DFT results

| Compound | Symmetry | Case | Theory | Remark | Result | experiment |
|---|---|---|---|---|---|---|
| GaAs5Se6Te3 | P3m1 | - | B3LYP | - | theoretical minimum direct band gap 1.240 eV | - |
| Au | - | - | r²SCAN | - | k at 193 nm 1.284 | - |
| Cr₂IrSbO₈ | Cmmm, #65 | +1.5% uniaxial strain along [001] | r²SCAN | doubtful | mean atomic volume 10.6 A^3/atom | - |
| Ba2CdN2 | I4/mmm | - | rSCAN | doubtful: it includes the strain energy of another functional's geometry | formation energy per atom -0.44 eV per atom | - |
| AmOBr | - | ultrathin sheet | WC | doubtful | DOS near E_F (about ±0.2 eV) 1.624 states/eV per atom; spin polarization around the Fermi energy 100 % | - |
| Mn4Rh4CoIr3Si4 | P-43m | - | SCAN+rVV10 | - | DOS near E_F (about ±0.4 eV) 0.246 states/eV per atom; spin polarization around the Fermi energy 73.97 %; max. atomic spin moment m_s 3.760 μB | - |
| BiPd₆Pb | Cmmm, #65 | Cmmm order | MACE-MPA-0 (machine-learned potential) | - | modulus of rigidity (Hill average) 38.89 GPa; polycrystalline Young's modulus (Hill) 106.0 GPa; largest normal-mode wavenumber at the simulation cell's Brillouin-zone center 156.0 cm⁻¹; ΔE vs. P4/mmm order 2.711 meV per atom; Poisson's ratio (Voigt–Reuss–Hill average) 0.363; longitudinal sound speed in the polycrystalline material 3.828 km s⁻¹ | - |
| Ba₂GeTe₃ | P3̄m1, #164 | on the lattice of Ba2SnTe3 | mBEEF | - | theoretical minimum direct band gap 1.554 eV | - |
| NbAu₃Se₃Te | R3m, #160 | - | PBEsol | - | formation energy per atom -0.30 eV per atom | - |
| Sn₃Rh₇ | C2/m, #12 | +3% uniaxial strain along [010], other dimensions held | WC | - | DOS near E_F (about ±0.2 eV) 0.771 states/eV per atom | - |
| MgNiAs | F4̄3m, #216 | - | PBEsol | - | frequency of the lowest Γ-point optical mode (negative values denote imaginary frequencies) 174.4 cm⁻¹ | - |
| SnTiBa₂O₆ | P4/mmm, #123 | -0.75% uniaxial strain along [001] | r²SCAN | - | mean atomic volume 13.4 A^3/atom | - |
| Bi₂RuKO₆ | R3, #146 | -1.2% biaxial strain in the (0001) plane | r²SCAN | - | DOS near E_F (about ±0.2 eV) 0.237 states/eV per atom; spin polarization around the Fermi energy -53.43 %; max. atomic spin moment m_s 1.869 μB | - |
| C₃H₄I₂O₂ | P2₁/c, #14 | at 1.5 GPa | HSE06+D3 | - | mean atomic volume 14.9 A^3/atom | C3H4I2O2 (P21/c) at ambient pressure: volume 16.35 Å³/atom (130 K, diffraction) |
| MgCs₂Ge | Cmcm, #63 | - | SOGGA | - | bulk modulus 13 GPa | - |
| Ag₃Ti₂ | I4/mmm, #139 | at 15 GPa | HSE06 | - | theoretical energy band gap 0.00 eV | - |